Calculated properties

compound; symmetry; system; theory; result; measured
Hf3MnN; Cmcm; (110) surface, 6.2 Å film; GGA-PBEsol; E_surf 2.25 J/m^2; -
FeIr3AgRh11; P4/mmm; -; PBEsol+DMFT; "maximum dynamically screened moment of a d shell in the paramagnetic state 2.777 Bohr magnetons; maximum equal-time d-shell moment 2.937 Bohr magnetons"; -
SnBaO3; R-3; (11-20) surface, 5.7 Å thick film; r²SCAN; electron affinity χ 2.60 eV; SnBaO3 (Pm-3m): electron affinity = 3.91 eV
CdZnSSe; P-4m2; Hg substituting for Zn (next to 4 S), 1 in 8; r²SCAN; "calculated max. energy gap near E_F 1.338 eV; calculated energy separation between the highest filled and lowest empty states 1.338 eV"; Cd0.5Zn0.5S0.5Se0.5 (wurtzite, P63mc): band gap = 2.45 eV (film, 300 K, optical transmission)